Relaxed structures from a DFT study of Ta on Hf's site in HfS2 (P-3m1)

They can include metastable forms and reference structures, such as a clean host or a free molecule. Learned potentials proposed many of the starting structures, and made any amorphous part.

A periodic cell (Hf17S36Ta, charge +1), relaxed in r2SCAN+rVV10:
54
Lattice="10.8913 0 0 5.4457 9.4321 0 0 0 11.7602" pbc="T T T"
Ta 0.002 0.004 0.017
Hf 3.645 0.003 0.003
Hf 5.453 3.144 0.022
S 10.897 2.016 1.421
S 3.622 2.092 1.428
S 7.279 2.086 1.424
S 9.074 5.238 1.422
S 12.714 5.242 1.422
S 5.449 5.26 1.424
S 7.197 8.423 1.418
S 10.899 8.38 1.425
S 14.591 8.42 1.413
S 1.816 1.048 4.449
S 9.078 1.048 4.449
S 10.892 4.19 4.447
S 5.447 7.337 4.448
S 9.075 7.338 4.446
S 12.71 7.338 4.447
S 5.446 1.05 4.452
S 3.634 4.192 4.452
S 7.26 4.192 4.452
Hf 0.001 0 5.88
Hf 7.26 -0.001 5.88
Hf 1.816 3.146 5.88
Hf 5.447 3.144 5.884
Hf 9.076 3.145 5.88
Hf 3.63 6.288 5.88
Hf 7.263 6.288 5.88
Hf 10.891 6.289 5.874
Hf 9.078 9.431 5.879
S 3.628 2.093 7.311
S 7.264 2.094 7.312
S 10.892 2.095 7.311
S 5.447 5.243 7.312
S 9.079 5.241 7.308
S 12.704 5.242 7.307
S 7.261 8.385 7.312
S 10.892 8.381 7.308
S 14.523 8.385 7.311
S 9.154 1.006 10.348
S 5.447 1.056 10.334
S 3.634 4.187 10.332
S 7.271 4.191 10.336
S 10.899 4.175 10.334
S 9.069 7.35 10.336
S 12.721 7.342 10.334
S 5.45 7.424 10.345
S 1.75 1.007 10.353
Hf 10.897 6.286 11.745
Hf 7.255 -0.001 11.754
Hf 9.081 3.149 11.759
Hf 1.825 3.153 11.756
Hf 3.639 6.277 11.753
Hf 7.268 6.286 11.752

A periodic cell (Hf17S36Ta, charge -1), relaxed in r2SCAN+rVV10:
54
Lattice="10.8913 0 0 5.4457 9.4321 0 0 0 11.7602" pbc="T T T"
Ta 0.004 0.001 0.002
Hf 7.269 6.29 0.001
Hf 10.901 6.292 0.005
Hf 14.523 6.316 0.012
Hf 12.738 9.424 0.004
S 10.873 2.031 1.413
S 3.63 2.089 1.447
S 7.265 2.09 1.445
S 5.442 5.247 1.444
S 9.078 5.236 1.431
S 12.713 5.228 1.428
S 7.196 8.386 1.417
S 10.896 8.385 1.426
S 14.572 8.412 1.471
S 1.818 1.046 4.443
S 9.079 1.048 4.447
S 5.448 1.056 4.447
S 3.635 4.195 4.449
S 7.261 4.188 4.45
S 10.893 4.187 4.438
S 9.076 7.337 4.442
S 12.714 7.339 4.445
S 5.449 7.334 4.45
Hf 0 0 5.88
Hf 3.635 0.001 5.883
Hf 7.258 0.001 5.877
Hf 1.818 3.143 5.877
Hf 5.445 3.146 5.889
Hf 9.075 3.144 5.879
Hf 3.631 6.288 5.884
Hf 7.262 6.286 5.881
Hf 10.894 6.287 5.872
S 3.627 2.094 7.317
S 7.261 2.096 7.32
S 10.89 2.099 7.31
S 5.445 5.244 7.325
S 9.078 5.242 7.31
S 12.705 5.236 7.311
S 7.26 8.384 7.311
S 10.891 8.378 7.313
S 14.52 8.386 7.317
S 1.772 1.02 10.29
S 5.45 1.048 10.334
S 9.15 1.045 10.342
S 3.633 4.206 10.331
S 7.268 4.196 10.329
S 10.906 4.186 10.314
S 9.08 7.345 10.314
S 12.716 7.345 10.314
S 5.476 7.401 10.347
Hf 1.826 3.116 11.747
Hf 3.609 0.01 11.755
Hf 5.445 3.14 11.756
Hf 9.08 3.143 11.757

A periodic cell (Hf17S36Ta, charge -1, atomic moments summing to 1.3 μB), relaxed in r2SCAN+rVV10:
54
Lattice="10.8913 0 0 5.4457 9.4321 0 0 0 11.7602" pbc="T T T"
Ta 0.004 0 0.001
Hf 7.313 0.002 0.017
Hf 3.656 6.326 0.021
Hf 7.261 6.303 0.002
Hf 10.911 6.302 0.007
S 10.881 2.046 1.438
S 3.617 2.087 1.434
S 7.271 2.1 1.442
S 5.455 5.24 1.439
S 9.079 5.237 1.426
S 12.709 5.233 1.419
S 7.216 8.392 1.441
S 10.889 8.389 1.418
S 14.553 8.398 1.463
S 1.819 1.047 4.447
S 9.075 1.046 4.446
S 5.451 1.051 4.447
S 3.637 4.193 4.449
S 7.259 4.19 4.449
S 10.894 4.191 4.444
S 5.446 7.335 4.449
S 9.077 7.337 4.445
S 12.714 7.339 4.444
Hf 0 0 5.88
Hf 3.634 0.002 5.881
Hf 7.261 -0.001 5.88
Hf 1.818 3.144 5.878
Hf 5.446 3.142 5.888
Hf 9.076 3.141 5.879
Hf 3.632 6.288 5.882
Hf 7.261 6.289 5.882
Hf 10.894 6.291 5.873
S 3.627 2.094 7.317
S 7.261 2.095 7.317
S 10.893 2.098 7.311
S 5.445 5.24 7.318
S 9.08 5.242 7.31
S 12.704 5.239 7.311
S 7.263 8.386 7.313
S 10.89 8.383 7.313
S 14.52 8.384 7.314
S 1.792 1.036 10.298
S 5.457 1.043 10.341
S 9.129 1.041 10.319
S 3.637 4.202 10.341
S 7.268 4.196 10.334
S 10.892 4.194 10.319
S 9.077 7.333 10.317
S 12.728 7.346 10.325
S 5.466 7.387 10.322
Hf 1.798 3.109 11.738
Hf 9.033 9.43 11.743
Hf 5.435 3.13 11.753
Hf 9.087 3.131 11.756

A periodic cell (Hf17S36Ta, atomic moments summing to 0.7 μB), relaxed in r2SCAN+rVV10 with forces of up to 0.11 eV/Å left:
54
Lattice="10.8913 0 0 5.4457 9.4321 0 0 0 11.7602" pbc="T T T"
Ta 0.004 0.002 0.005
Hf 5.458 3.136 0.01
Hf 7.271 6.298 0.014
Hf 14.523 6.297 0.019
Hf 12.748 9.429 0.002
S 10.89 2.031 1.415
S 3.62 2.095 1.434
S 7.28 2.094 1.44
S 5.45 5.242 1.439
S 9.082 5.23 1.43
S 12.705 5.232 1.426
S 7.208 8.388 1.438
S 10.896 8.388 1.413
S 14.577 8.394 1.45
S 1.817 1.047 4.446
S 9.077 1.049 4.446
S 5.448 1.053 4.449
S 3.635 4.193 4.448
S 7.26 4.191 4.445
S 10.893 4.191 4.442
S 5.448 7.335 4.449
S 9.074 7.337 4.445
S 12.711 7.337 4.445
Hf 0 -0.001 5.88
Hf 3.634 0.001 5.88
Hf 7.261 0 5.88
Hf 1.817 3.144 5.879
Hf 5.448 3.146 5.885
Hf 9.075 3.146 5.879
Hf 3.633 6.288 5.881
Hf 7.262 6.285 5.88
Hf 10.892 6.289 5.875
S 3.631 2.096 7.315
S 7.263 2.095 7.316
S 10.891 2.098 7.31
S 5.446 5.241 7.32
S 9.08 5.241 7.313
S 12.706 5.24 7.311
S 7.263 8.383 7.312
S 10.893 8.381 7.312
S 14.522 8.384 7.315
S 1.768 1.038 10.312
S 5.45 1.044 10.348
S 9.139 1.044 10.324
S 3.641 4.2 10.334
S 7.263 4.203 10.33
S 10.896 4.192 10.319
S 9.068 7.338 10.319
S 12.724 7.337 10.324
S 5.455 7.403 10.347
Hf 1.824 3.138 11.737
Hf 9.076 3.137 11.743
Hf 3.598 0.003 11.757
Hf 10.889 6.295 11.753

A periodic cell (Hf35S72Ta, charge +1), relaxed in r2SCAN+rVV10:
108
Lattice="10.8913 -6.2881 -5.8801 0 12.5762 -5.8801 10.8913 6.2881 5.8801" pbc="T T T"
Ta 10.894 6.29 -11.754
S 10.895 -2.113 -7.312
S 9.081 1.043 -7.315
S 12.71 1.044 -7.315
S 7.265 4.193 -7.315
S 10.895 4.193 -7.314
S 14.525 4.193 -7.316
S 5.445 7.34 -7.315
S 9.08 7.336 -7.314
S 12.71 7.336 -7.314
S 16.345 7.339 -7.316
S 3.619 10.49 -7.312
S 7.26 10.482 -7.315
S 10.895 10.48 -7.315
S 14.53 10.483 -7.316
S 18.171 10.489 -7.313
Hf 9.071 -3.13 -5.883
Hf 7.262 0.006 -5.881
Hf 10.896 0.005 -5.887
Hf 5.449 3.145 -5.882
Hf 9.081 3.146 -5.881
Hf 12.71 3.146 -5.881
Hf 3.637 6.284 -5.881
Hf 7.266 6.289 -5.881
Hf 10.895 6.289 -5.875
Hf 14.524 6.288 -5.881
Hf 1.826 9.419 -5.883
Hf 5.453 9.431 -5.886
Hf 9.08 9.431 -5.881
Hf 12.71 9.431 -5.881
Hf 16.337 9.43 -5.887
S 10.895 -4.272 -4.462
S 1.749 11.568 -4.462
S 20.04 11.568 -4.462
S 9.087 -1.065 -4.447
S 12.704 -1.066 -4.447
S 7.265 2.092 -4.447
S 10.895 2.089 -4.448
S 14.525 2.092 -4.447
S 5.445 5.244 -4.447
S 9.077 5.239 -4.446
S 12.713 5.239 -4.445
S 16.345 5.244 -4.448
S 3.622 8.399 -4.447
S 7.258 8.388 -4.448
S 10.895 8.387 -4.446
S 14.532 8.388 -4.449
S 18.168 8.399 -4.448
S 5.43 11.532 -4.446
S 9.075 11.53 -4.447
S 12.715 11.53 -4.448
S 16.36 11.532 -4.448
S 1.748 1.008 -1.419
S 5.431 1.046 -1.436
S 9.074 1.047 -1.436
S 12.715 1.047 -1.436
S 16.359 1.045 -1.436
S 20.042 1.008 -1.419
S 3.623 4.178 -1.436
S 7.258 4.189 -1.435
S 10.894 4.19 -1.437
S 14.532 4.189 -1.435
S 18.167 4.178 -1.436
S 5.445 7.333 -1.436
S 9.077 7.337 -1.438
S 12.712 7.338 -1.437
S 16.345 7.333 -1.436
S 7.265 10.485 -1.437
S 10.895 10.488 -1.435
S 14.524 10.486 -1.436
S 9.087 13.641 -1.437
S 12.704 13.642 -1.437
S 10.895 16.85 -1.419
Hf 3.649 0.002 -0.002
Hf 7.27 0 -0.001
Hf 10.895 0 -0.002
Hf 14.52 0 -0.002
Hf 18.141 0.001 -0.003
Hf 5.454 3.147 0.005
Hf 9.08 3.146 -0.002
Hf 12.709 3.146 -0.002
Hf 16.336 3.147 0.005
Hf 1.828 3.158 -0.003
Hf 3.637 6.294 -0.001
Hf 7.265 6.288 -0.002
Hf 10.895 6.289 -0.008
Hf 14.524 6.289 -0.003
Hf 5.449 9.432 -0.002
Hf 9.08 9.431 -0.003
Hf 12.71 9.432 -0.003
Hf 7.262 12.571 -0.002
Hf 10.895 12.572 0.004
Hf 9.073 15.707 -0.004
S 3.619 2.088 1.429
S 7.26 2.094 1.433
S 10.895 2.097 1.432
S 14.53 2.094 1.432
S 18.171 2.087 1.429
S 5.445 5.238 1.433
S 9.08 5.241 1.431
S 12.71 5.241 1.431
S 16.345 5.238 1.433
S 7.265 8.384 1.432
S 10.895 8.384 1.431
S 14.525 8.385 1.432
S 9.08 11.533 1.432
S 12.71 11.534 1.432
S 10.895 14.69 1.428

A periodic cell (Hf35S72Ta, charge -1, atomic moments summing to 1.3 μB), relaxed in r2SCAN+rVV10:
108
Lattice="10.8913 -6.2881 -5.8801 0 12.5762 -5.8801 10.8913 6.2881 5.8801" pbc="T T T"
S 10.888 -2.112 -7.324
S 9.079 1.042 -7.311
S 12.705 1.038 -7.311
S 7.265 4.194 -7.308
S 10.895 4.191 -7.304
S 14.523 4.196 -7.312
S 5.447 7.339 -7.312
S 9.078 7.338 -7.303
S 12.713 7.338 -7.31
S 16.348 7.351 -7.319
S 3.617 10.482 -7.322
S 7.256 10.478 -7.31
S 10.896 10.477 -7.31
S 14.542 10.48 -7.314
S 18.185 10.496 -7.315
Hf 9.096 -3.165 -5.876
Hf 10.902 -0.025 -5.875
Hf 5.448 3.144 -5.88
Hf 9.082 3.136 -5.879
Hf 12.717 3.135 -5.873
Hf 3.628 6.301 -5.878
Hf 7.259 6.295 -5.876
Hf 10.901 6.292 -5.874
Hf 14.542 6.298 -5.878
Hf 5.431 9.445 -5.874
Hf 9.076 9.441 -5.871
Hf 12.725 9.441 -5.878
Hf 16.374 9.445 -5.871
Hf 20.018 9.519 -5.865
Hf 18.231 12.571 -5.862
S 12.699 -1.073 -4.453
S 14.525 2.087 -4.451
S 16.345 5.245 -4.453
S 5.424 11.531 -4.455
S 12.715 11.532 -4.452
S 10.877 -4.244 -4.426
S 9.08 -1.063 -4.445
S 7.261 2.088 -4.448
S 10.895 2.086 -4.447
S 5.441 5.242 -4.446
S 9.078 5.239 -4.448
S 12.718 5.243 -4.448
S 3.615 8.398 -4.446
S 7.257 8.39 -4.444
S 10.901 8.39 -4.446
S 14.537 8.393 -4.447
S 18.171 8.399 -4.442
S 1.768 11.54 -4.442
S 9.073 11.533 -4.448
S 16.352 11.53 -4.444
S 19.998 11.55 -4.393
S 1.789 1.027 -1.489
S 10.91 16.82 -1.455
S 5.435 1.047 -1.436
S 9.072 1.046 -1.429
S 12.713 1.044 -1.433
S 16.363 1.047 -1.427
S 20.019 1.037 -1.439
S 3.616 4.177 -1.438
S 7.251 4.184 -1.434
S 10.886 4.187 -1.435
S 14.529 4.187 -1.437
S 18.171 4.179 -1.435
S 5.442 7.332 -1.428
S 9.069 7.334 -1.433
S 12.71 7.338 -1.433
S 16.346 7.335 -1.435
S 7.262 10.49 -1.43
S 10.892 10.49 -1.434
S 14.526 10.489 -1.432
S 9.089 13.65 -1.428
S 12.707 13.64 -1.436
Ta 0.002 0 -0.001
Hf 3.556 0.006 -0.019
Hf 7.229 0.002 0.003
Hf 10.893 0 -0.001
Hf 14.558 -0.001 -0.004
Hf 1.769 3.058 -0.017
Hf 5.414 3.131 -0.01
Hf 9.062 3.136 -0.003
Hf 12.711 3.136 -0.01
Hf 16.355 3.132 -0.007
Hf 3.614 6.246 0.002
Hf 7.245 6.279 -0.003
Hf 10.887 6.285 -0.006
Hf 14.529 6.282 -0.005
Hf 18.159 6.277 -0.002
Hf 5.448 9.433 0
Hf 9.07 9.442 -0.008
Hf 12.705 9.442 -0.002
Hf 7.282 12.619 -0.003
Hf 10.886 12.601 -0.006
Hf 12.692 15.741 -0.005
S 3.602 2.081 1.434
S 7.246 2.096 1.433
S 10.891 2.099 1.429
S 14.531 2.098 1.429
S 18.169 2.095 1.441
S 5.44 5.226 1.438
S 9.075 5.238 1.429
S 12.71 5.239 1.422
S 16.341 5.237 1.431
S 7.264 8.38 1.431
S 10.892 8.386 1.423
S 14.522 8.383 1.427
S 9.082 11.539 1.43
S 12.708 11.535 1.431
S 10.899 14.688 1.442

A periodic cell (Hf35S72Ta, atomic moments summing to 0.7 μB), relaxed in r2SCAN+rVV10:
108
Lattice="10.8913 -6.2881 -5.8801 0 12.5762 -5.8801 10.8913 6.2881 5.8801" pbc="T T T"
S 10.893 -2.101 -7.329
S 9.077 1.044 -7.312
S 12.71 1.044 -7.312
S 7.263 4.191 -7.312
S 10.893 4.19 -7.309
S 14.523 4.192 -7.312
S 5.443 7.343 -7.312
S 9.077 7.338 -7.312
S 12.709 7.338 -7.312
S 16.343 7.343 -7.312
S 3.61 10.486 -7.316
S 7.253 10.482 -7.314
S 10.893 10.479 -7.314
S 14.533 10.482 -7.314
S 18.176 10.486 -7.315
Hf 7.263 -0.003 -5.877
Hf 10.893 -0.009 -5.885
Hf 5.447 3.144 -5.88
Hf 9.079 3.142 -5.878
Hf 12.707 3.142 -5.879
Hf 3.632 6.292 -5.883
Hf 7.26 6.293 -5.883
Hf 10.893 6.291 -5.878
Hf 14.526 6.293 -5.883
Hf 1.819 9.44 -5.861
Hf 5.439 9.446 -5.879
Hf 9.074 9.439 -5.878
Hf 12.712 9.439 -5.878
Hf 16.347 9.446 -5.879
Hf 19.968 9.44 -5.86
S 10.893 -4.264 -4.471
S 9.084 -1.069 -4.454
S 12.702 -1.069 -4.454
S 7.255 8.389 -4.451
S 14.531 8.389 -4.45
S 5.426 11.534 -4.451
S 9.072 11.531 -4.452
S 12.714 11.531 -4.452
S 16.361 11.534 -4.451
S 7.262 2.091 -4.447
S 10.893 2.088 -4.449
S 14.524 2.091 -4.447
S 5.444 5.244 -4.449
S 9.075 5.241 -4.449
S 12.711 5.241 -4.449
S 16.342 5.244 -4.45
S 3.625 8.393 -4.442
S 10.893 8.388 -4.45
S 18.161 8.393 -4.442
S 1.761 11.543 -4.435
S 20.025 11.544 -4.434
S 1.762 1.032 -1.447
S 5.426 1.043 -1.431
S 9.072 1.046 -1.429
S 12.715 1.045 -1.429
S 16.36 1.043 -1.43
S 20.026 1.033 -1.446
S 3.625 4.184 -1.439
S 7.255 4.188 -1.431
S 10.893 4.189 -1.431
S 14.531 4.188 -1.43
S 18.162 4.184 -1.439
S 5.444 7.333 -1.431
S 9.075 7.335 -1.432
S 12.712 7.336 -1.432
S 16.343 7.333 -1.431
S 7.263 10.485 -1.434
S 10.893 10.489 -1.432
S 14.524 10.485 -1.434
S 9.085 13.645 -1.427
S 12.702 13.645 -1.427
S 10.893 16.841 -1.409
Ta 0.002 0.001 0
Hf 3.573 0.001 -0.001
Hf 7.236 0 -0.001
Hf 10.893 0 -0.001
Hf 14.551 0 0
Hf 18.214 0.001 0
Hf 1.819 3.136 -0.022
Hf 5.439 3.13 -0.002
Hf 9.074 3.137 -0.003
Hf 12.713 3.137 -0.003
Hf 16.348 3.13 -0.001
Hf 19.967 3.136 -0.021
Hf 3.632 6.285 0.002
Hf 7.26 6.283 0.002
Hf 10.894 6.286 -0.003
Hf 14.527 6.284 0.002
Hf 5.448 9.432 -0.001
Hf 9.079 9.434 -0.003
Hf 12.708 9.434 -0.003
Hf 7.263 12.58 -0.003
Hf 10.894 12.585 0.005
S 3.61 2.091 1.434
S 7.253 2.094 1.433
S 10.893 2.097 1.433
S 14.533 2.094 1.433
S 18.176 2.091 1.435
S 5.443 5.233 1.431
S 9.078 5.239 1.431
S 12.709 5.239 1.431
S 16.343 5.233 1.431
S 7.263 8.385 1.43
S 10.894 8.387 1.428
S 14.523 8.385 1.431
S 9.077 11.533 1.431
S 12.71 11.533 1.431
S 10.894 14.678 1.448

A periodic cell (Hf17S36Ta, charge +1), relaxed in HSE06:
54
Lattice="10.8913 0 0 5.4457 9.4321 0 0 0 11.7602" pbc="T T T"
Ta 0.004 0.002 0.013
Hf 3.648 0 0.001
Hf 5.454 3.138 0.021
Hf 9.071 3.15 -0.001
S 10.896 2.01 1.413
S 3.626 2.086 1.432
S 7.277 2.083 1.431
S 9.081 5.24 1.426
S 12.709 5.242 1.43
S 5.446 5.257 1.422
S 7.191 8.427 1.415
S 10.899 8.385 1.433
S 14.6 8.428 1.41
S 1.814 1.048 4.443
S 9.078 1.048 4.443
S 5.448 1.052 4.448
S 3.633 4.191 4.447
S 7.259 4.19 4.448
S 10.893 4.188 4.442
S 5.446 7.338 4.445
S 9.073 7.339 4.444
S 12.712 7.339 4.442
Hf 0 0.001 5.88
Hf 3.631 0.004 5.879
Hf 7.262 0.001 5.88
Hf 1.817 3.144 5.88
Hf 5.445 3.144 5.886
Hf 9.077 3.143 5.879
Hf 3.632 6.287 5.88
Hf 7.26 6.287 5.88
Hf 10.894 6.288 5.873
S 3.628 2.096 7.319
S 7.264 2.095 7.317
S 10.893 2.096 7.315
S 5.446 5.242 7.319
S 9.079 5.24 7.31
S 12.706 5.24 7.311
S 7.261 8.385 7.313
S 10.892 8.382 7.309
S 14.523 8.384 7.315
S 5.448 1.049 10.328
S 3.642 4.189 10.329
S 7.263 4.192 10.33
S 10.897 4.177 10.338
S 9.069 7.348 10.331
S 12.72 7.348 10.325
S 5.448 7.426 10.35
S 1.745 1.003 10.355
S 9.159 1.001 10.351
Hf 10.899 6.294 11.745
Hf 7.252 0 11.757
Hf 1.833 3.155 11.757
Hf 3.627 6.279 11.754
Hf 7.271 6.284 11.754

A periodic cell (Hf17S36Ta, charge -1, net moment 2 μB), relaxed in HSE06:
54
Lattice="10.8913 0 0 5.4457 9.4321 0 0 0 11.7602" pbc="T T T"
Ta 0.004 0.001 0.001
Hf 7.325 0.006 0.024
Hf 9.087 3.133 0
Hf 3.666 6.343 0.025
Hf 7.263 6.302 0
Hf 10.92 6.304 0.017
S 3.612 2.081 1.429
S 7.268 2.107 1.443
S 10.873 2.051 1.435
S 5.46 5.24 1.437
S 9.084 5.24 1.428
S 12.711 5.229 1.415
S 7.215 8.39 1.435
S 10.889 8.391 1.417
S 14.546 8.4 1.469
S 9.073 1.046 4.45
S 5.45 1.051 4.446
S 3.636 4.194 4.45
S 10.893 4.192 4.45
S 9.077 7.338 4.449
S 12.712 7.34 4.446
S 1.819 1.047 4.45
S 7.259 4.189 4.451
S 5.445 7.336 4.452
Hf -0.001 0 5.88
Hf 3.638 0.004 5.881
Hf 1.821 3.144 5.88
Hf 5.445 3.141 5.886
Hf 9.076 3.14 5.879
Hf 3.63 6.288 5.881
Hf 7.261 6.288 5.88
Hf 10.897 6.293 5.875
Hf 12.704 9.431 5.879
S 3.63 2.094 7.315
S 7.261 2.093 7.314
S 10.895 2.098 7.308
S 5.445 5.239 7.313
S 9.082 5.241 7.306
S 12.706 5.239 7.31
S 7.266 8.386 7.306
S 10.892 8.383 7.314
S 14.52 8.384 7.311
S 1.798 1.033 10.292
S 5.457 1.04 10.342
S 9.131 1.043 10.326
S 3.634 4.204 10.347
S 7.263 4.193 10.334
S 10.885 4.195 10.319
S 9.082 7.326 10.315
S 5.472 7.381 10.328
S 12.73 7.352 10.329
Hf 1.785 3.091 11.735
Hf 5.426 3.127 11.743
Hf 9.02 9.425 11.736

A periodic cell (Hf17S36Ta, net moment 1 μB), relaxed in HSE06:
54
Lattice="10.8913 0 0 5.4457 9.4321 0 0 0 11.7602" pbc="T T T"
Ta 0.005 0.002 0.003
Hf 3.583 -0.001 0.002
Hf 5.449 3.119 0.002
Hf 3.637 6.295 0.032
Hf 7.268 6.303 0.031
Hf 10.898 6.312 0
S 10.898 2.018 1.403
S 3.614 2.096 1.426
S 7.287 2.093 1.426
S 5.45 5.234 1.435
S 9.085 5.225 1.421
S 12.705 5.227 1.423
S 7.214 8.398 1.443
S 10.896 8.394 1.41
S 14.578 8.397 1.438
S 1.816 1.049 4.448
S 9.079 1.049 4.448
S 3.633 4.192 4.45
S 10.894 4.19 4.443
S 12.712 7.336 4.45
S 5.448 1.052 4.454
S 7.262 4.192 4.45
S 5.448 7.335 4.452
S 9.075 7.335 4.451
Hf 0.002 0 5.88
Hf 3.631 0 5.88
Hf 7.264 0 5.88
Hf 1.816 3.146 5.878
Hf 5.447 3.148 5.884
Hf 9.079 3.146 5.878
Hf 3.634 6.286 5.882
Hf 7.261 6.286 5.882
Hf 10.894 6.285 5.875
S 3.63 2.097 7.31
S 7.265 2.097 7.31
S 10.893 2.097 7.307
S 5.447 5.241 7.317
S 9.079 5.24 7.309
S 12.708 5.24 7.309
S 7.261 8.383 7.311
S 10.893 8.381 7.306
S 14.525 8.383 7.311
S 1.768 1.033 10.322
S 9.134 1.034 10.32
S 3.642 4.203 10.336
S 7.262 4.207 10.339
S 10.897 4.199 10.322
S 9.062 7.338 10.333
S 12.731 7.334 10.332
S 5.45 1.036 10.351
S 5.447 7.413 10.358
Hf 1.818 3.138 11.726
Hf 9.079 3.134 11.727
Hf 12.764 9.43 11.758

A periodic cell (Hf17S36Ta, charge -1), relaxed in HSE06:
54
Lattice="10.8913 0 0 5.4457 9.4321 0 0 0 11.7602" pbc="T T T"
Ta 0.006 0.001 0.004
Hf 7.268 6.295 0.006
Hf 10.899 6.298 0.007
Hf 14.526 6.322 0.017
Hf 12.754 9.421 0.005
S 10.867 2.026 1.407
S 3.619 2.088 1.449
S 7.268 2.092 1.444
S 5.444 5.237 1.443
S 9.088 5.238 1.43
S 12.712 5.227 1.427
S 7.192 8.38 1.416
S 10.894 8.387 1.423
S 14.579 8.408 1.473
S 1.817 1.048 4.448
S 9.076 1.048 4.449
S 7.259 4.188 4.449
S 10.892 4.189 4.442
S 9.074 7.337 4.448
S 12.713 7.338 4.45
S 5.449 1.057 4.451
S 3.635 4.194 4.451
S 5.448 7.333 4.453
Hf 0 0.001 5.88
Hf 3.635 0.003 5.882
Hf 7.259 0.002 5.878
Hf 1.818 3.145 5.877
Hf 5.446 3.147 5.889
Hf 9.075 3.145 5.879
Hf 3.633 6.285 5.884
Hf 7.261 6.283 5.881
Hf 10.894 6.287 5.872
S 3.629 2.096 7.312
S 7.262 2.096 7.315
S 10.892 2.1 7.306
S 5.447 5.242 7.321
S 9.08 5.242 7.309
S 12.705 5.237 7.308
S 7.264 8.383 7.308
S 10.892 8.378 7.309
S 14.521 8.384 7.311
S 1.76 1.022 10.282
S 5.452 1.047 10.338
S 9.158 1.052 10.345
S 3.635 4.206 10.334
S 7.258 4.193 10.331
S 10.904 4.196 10.313
S 9.078 7.343 10.313
S 12.725 7.344 10.315
S 5.481 7.41 10.355
Hf 1.822 3.109 11.741
Hf 3.592 0.014 11.753
Hf 5.443 3.132 11.755
Hf 9.083 3.14 11.753

A periodic cell (Hf17S36Ta, charge +1), relaxed in DD-RSH-CAM:
54
Lattice="10.8913 0 0 5.4457 9.4321 0 0 0 11.7602" pbc="T T T"
Ta 0.004 0.002 0.013
Hf 3.646 -0.001 0.001
Hf 5.455 3.139 0.022
Hf 9.072 3.15 -0.001
S 10.896 2.007 1.416
S 3.626 2.086 1.436
S 7.278 2.083 1.436
S 9.081 5.241 1.431
S 12.709 5.243 1.434
S 5.446 5.258 1.427
S 7.189 8.428 1.419
S 10.899 8.385 1.437
S 14.603 8.429 1.414
S 1.814 1.048 4.439
S 9.078 1.048 4.439
S 5.447 1.052 4.444
S 3.633 4.191 4.443
S 7.259 4.19 4.443
S 10.893 4.188 4.436
S 5.446 7.338 4.441
S 9.073 7.338 4.44
S 12.712 7.338 4.438
Hf 0 0.001 5.88
Hf 3.631 0.003 5.879
Hf 7.262 0.001 5.88
Hf 1.817 3.144 5.88
Hf 5.446 3.145 5.886
Hf 9.077 3.144 5.879
Hf 3.632 6.287 5.88
Hf 7.26 6.286 5.88
Hf 10.893 6.287 5.873
S 3.629 2.096 7.323
S 7.264 2.095 7.322
S 10.893 2.096 7.32
S 5.446 5.243 7.324
S 9.08 5.241 7.315
S 12.706 5.24 7.316
S 7.261 8.384 7.318
S 10.892 8.382 7.314
S 14.523 8.384 7.319
S 5.448 1.049 10.325
S 9.162 1 10.348
S 3.642 4.189 10.325
S 7.263 4.193 10.325
S 10.896 4.177 10.332
S 9.069 7.348 10.325
S 12.719 7.348 10.32
S 5.448 7.428 10.346
S 1.742 1.001 10.351
Hf 10.899 6.293 11.745
Hf 7.254 -0.001 11.757
Hf 1.831 3.154 11.757
Hf 3.628 6.28 11.754
Hf 7.271 6.284 11.754

A periodic cell (Hf17S36Ta, charge -1, net moment 2 μB), relaxed in DD-RSH-CAM:
54
Lattice="10.8913 0 0 5.4457 9.4321 0 0 0 11.7602" pbc="T T T"
Ta 0.004 0.001 0.001
Hf 7.326 0.006 0.024
Hf 9.086 3.132 0
Hf 3.666 6.344 0.025
Hf 7.263 6.302 0
Hf 10.921 6.304 0.017
S 3.612 2.081 1.433
S 7.267 2.107 1.446
S 10.874 2.05 1.436
S 5.46 5.239 1.44
S 9.085 5.24 1.43
S 12.711 5.228 1.418
S 7.214 8.391 1.436
S 10.888 8.392 1.421
S 14.547 8.401 1.472
S 1.818 1.046 4.447
S 9.073 1.045 4.446
S 5.45 1.051 4.443
S 3.635 4.194 4.447
S 7.258 4.189 4.449
S 10.893 4.192 4.447
S 5.444 7.336 4.448
S 9.076 7.339 4.446
S 12.712 7.34 4.442
Hf -0.001 0 5.88
Hf 3.638 0.004 5.881
Hf 1.821 3.144 5.88
Hf 5.444 3.14 5.886
Hf 9.076 3.14 5.879
Hf 3.63 6.288 5.881
Hf 7.26 6.289 5.88
Hf 10.897 6.293 5.875
Hf 12.704 9.431 5.879
S 3.631 2.094 7.319
S 7.261 2.094 7.317
S 10.896 2.098 7.311
S 5.445 5.239 7.316
S 9.082 5.241 7.309
S 12.706 5.239 7.313
S 7.266 8.387 7.31
S 10.892 8.383 7.317
S 14.52 8.384 7.314
S 1.798 1.032 10.289
S 5.457 1.04 10.339
S 9.131 1.042 10.324
S 3.633 4.205 10.343
S 7.262 4.192 10.331
S 10.886 4.195 10.317
S 9.082 7.326 10.313
S 5.472 7.382 10.327
S 12.731 7.352 10.326
Hf 1.786 3.09 11.735
Hf 5.425 3.127 11.743
Hf 9.02 9.427 11.736
